Simulation summary

When monoclinic Ga₄Cu₃Se₈ (space group C2) is calculated with r²SCAN+rVV10, the atomic volume is 22 Å^3/atom.
When hexagonal AlCd (space group P6₃/mmc) is calculated with r2SCAN, the atomic volume is 19 Å^3/atom.
When rhombohedral silver thioarsenite (Ag₃AsS₃) (space group R3c) is calculated with r²SCAN+rVV10, the atomic volume is 21 Å^3/atom. As measured, it has a volume of 20.98 Å³/atom (diffraction).
We ran r²SCAN0 on triclinic VHf₇Al₁₅BeO₄₀ (space group P1) and found that its atomic volume is 11 Å^3/atom.
When hexagonal Ni₃AsTe₂ (space group P6₃/mmc) is calculated with r2SCAN, the atomic volume is 19 Å^3/atom.
When MoPoO5 (space group P-1) is calculated with r2SCAN, the atomic volume is 14 Å^3/atom.
When SiC (space group P42/mnm) is calculated with r2SCAN, the atomic volume is 11 Å^3/atom. In the lab, SiC (R3m) shows a volume of 10.36 Å³/atom (diffraction).
We ran r²SCAN+rVV10 on tetragonal Ru₄ThCs₂Si₂P₂ (space group I4/mmm) and found that its atomic volume is 26 Å^3/atom.